crystal & symmetry & case & theory & remark & result & experiment \\
\hline
ordered Si$_{2.5}$Ge$_{0.5}$N$_4$ & Pm, No. 6 & - & PBE0@PBE & - & calculated smallest direct gap 6.363 eV & - \\
Cr$_4$V$_2$O$_{13}$ & Fmmm, No. 69 & - & PBE+U & - & heat of formation -2.0 eV/atom & - \\
Y2AlInN4 & R3m & - & MACE-MPA-0+D3(BJ) (machine-learned potential) & - & Hill shear modulus 90.05 GPa; E$_{VRH}$ 232.3 GPa; elastic constant C$_{11}$ 306.8 GPa; elastic constant C$_{12}$ 137.7 GPa; elastic constant C$_{13}$ 101.6 GPa; elastic constant C$_{33}$ 364.2 GPa & - \\
GST124 (GeSb$_2$Te$_4$) & R3m, No. 160 & - & rev-vdW-DF2 & - & lattice parameter a 4.287 Å; unit-cell parameter c 41.14 Å; calculated density 6.289 g cm⁻³; nearest-neighbor distance averaged over all atoms 2.994 Å & GeSb2Te4 (stable, layered, R-3m): density 6.467 g/cm³ (calculated from lattice parameters) \\
IrCoNi2Si4 & Pm & +2.4% biaxial strain in the (001) plane & PET-MAD-S 1.6 (machine-learned potential) & - & E(ε) − E(0) 12.80 meV atom⁻¹; average in-plane stress (tensile positive) 6.523 GPa & - \\
Ni$_5$Au$_3$ & I4/mmm, No. 139 & - & DFT (PBE) & - & magnetic moment 0.3 μB/atom & - \\
8H-silicon carbide & - & (0001) in-plane biaxial strain of -1% & HSE06@PBE & - & calculated VBM–CBM gap 2.6 eV & unstrained SiC (8H, P63mc): band gap 2.86 eV (indirect, exciton gap) \\
Pt$_2$PdNiGe$_4$ & Pm, No. 6 & - & optB88-vdW & - & DOS within ~0.2 eV of E$_F$ 0.315 states/eV per atom & - \\
Sn$_3$SSe$_2$ & Immm, No. 71 & fixed Ge$_3$SSe$_2$ cell & DFT (PBE) & - & nearest-neighbor distance averaged over all atoms 2.766 Å; mean distance between the tin site and the 6 closest atoms 2.796 Å & - \\
zinc blende mercury telluride & - & - & DFT (PBE) & - & aggregate compressional wave velocity V$_P$ 2.644 km/s; isotropic aggregate V$_S$ 1.325 km/s; Debye temperature from elastic constants 133.2 K & longitudinal speed of sound 2.76 km/s (298 K), Debye temperature 141 K (sphalerite) \\
Ge6O & P-31m & at 10 GPa & GFN1-xTB (tight binding) & doubtful: it relaxed to a cell whose proportions differ from the given one's by over 8% & DOS within ~0.2 eV of E$_F$ 0.605 states/eV per atom & - \\
SrAl2HfO6 & R32 & at 3 GPa & HSE06@PBE & - & calculated smallest direct gap 5.692 eV & - \\
titanium dioxide (TiO$_2$) & P6$_2$22, No. 180 & - & DFT (PBEsol) & - & calculated density 2.240 g cm⁻³; nearest-neighbor distance averaged over all atoms 1.810 Å; lattice parameter a 5.715 Å; unit-cell parameter c 6.279 Å; mean distance between the titanium site and the 4 closest atoms 1.810 Å & TiO2 (phase not stated): density 4.25 g/cm³ (theoretical density) \\
Li$_4$Au$_2$GePb & R3m, No. 160 & - & DFT (PBE) & - & heat of formation -0.4 eV/atom & - \\
NbOS & - & sheet, -1.2% biaxial strain in its plane & DFT (PBEsol) & - & DOS within ~0.2 eV of E$_F$ 1.168 states/eV per atom; E(ε) − E(0) 5.426 meV atom⁻¹; mean in-plane stress (σ$_{xx}$ + σ$_{yy}$)/2 (negative in compression) -2.590 N/m & - \\
HfWSi$_4$ & F222, No. 22 & - & MACE-MPA-0 (machine-learned potential) & - & bulk elastic modulus 187 GPa & - \\
Cd$_2$HgTe$_3$ & P3m1, No. 156 & shear strain of +1.5% between the [1-100] and [11-20] directions & PBE0 & - & calculated smallest direct gap 1.361 eV & - \\
Mo$_2$TiS$_5$Se & P3m1, No. 156 & - & rVV10 & - & DOS within ~0.2 eV of E$_F$ 0.206 states/eV per atom & - \\
ordered PbSe$_{0.75}$Te$_{0.25}$ & Imm2, No. 44 & - & DFT-LDA & - & atomic volume 35 Å³ per atom & - \\
CuO & P42/mmc & +2.4% uniaxial strain along [001], other dimensions held & LAK & - & DOS within ~0.2 eV of E$_F$ 0.554 states/eV per atom; average v$_F$ 2.952 10⁵ m/s; E(ε) − E(0) 6.070 meV atom⁻¹; σ (uniaxial, tension positive) 7.927 GPa & - \\
2H-copper scandium oxide & P6$_3$/mmc, No. 194 & (0001) in-plane biaxial strain of -3% & hybrid DFT (HSE06) & - & calculated VBM–CBM gap 3.6 eV & unstrained CuScO2 (3-layer polytype, R-3m): optical gap 3.88 eV (powder, UV-vis absorption spectra) \\
In$_2$SbBi & P4mm, No. 99 & under uniaxial strain of +2.25% in the [100] direction & DFT-LDA & - & DOS within ~0.2 eV of E$_F$ 0.311 states/eV per atom; average v$_F$ 6.301 10⁵ m/s & - \\
SrNiV$_3$O$_8$ & R-3m, No. 166 & - & PBE+U & - & lattice parameter a 5.914 Å; unit-cell parameter c 18.30 Å & - \\
Li$_3$Al$_2$ & R-3m, No. 166 & - & RPBE & - & atomic volume 17 Å³ per atom & - \\
ordered Hf$_{0.5}$Zr$_{0.5}$VO$_4$ & C222, No. 21 & - & DFT (PBE) & - & calculated density 5.452 g cm⁻³; nearest-neighbor distance averaged over all atoms 1.970 Å; lattice parameter a 5.483 Å; unit-cell parameter b 10.12 Å; unit-cell parameter c 5.484 Å; mean distance between the vanadium site and the 6 closest atoms 1.963 Å & - \\
MoHfP$_2$ & P-3m1, No. 164 & under uniaxial strain of +2.4% in the [11-20] direction & DFT (PBE) & - & atomic volume 16 Å³ per atom & - \\
TaNb4P5 & C2/m & - & MACE-MPA-0 (machine-learned potential) & without LO-TO splitting & highest phonon wavenumber at q = 0 (without LO–TO splitting) 388 cm⁻¹ & - \\
molybdenum ditelluride (MoTe$_2$) & - & 2D sheet & r²SCAN+rVV10 & without LO-TO splitting & highest phonon wavenumber at q = 0 (without LO–TO splitting) 294 cm⁻¹ & - \\
Cd$_3$Zn$_3$S$_4$Se$_2$ & P3m1, No. 156 & (0001) in-plane biaxial strain of -3% & PET-MAD-S 1.6 (machine-learned potential) & - & atomic volume 23 Å³ per atom & - \\
RuFeSe4 & P2/m & - & DFT (r2SCAN) & - & lowest zone-center optical phonon frequency (negative if imaginary) 140.2 cm⁻¹ & - \\
CrMnB$_8$ & P2/m, No. 10 & - & DFT-LDA & - & DOS within ~0.2 eV of E$_F$ 0.263 states/eV per atom; spin polarization ratio near the Fermi energy 28.78 %; largest local magnetic moment (spin contribution) 0.395 μ_B & - \\
CuGaCl4 & Cmmm & - & PET-MAD-S 1.6 (machine-learned potential) & doubtful: it includes the strain energy of another functional's geometry & heat of formation -1.0 eV/atom & - \\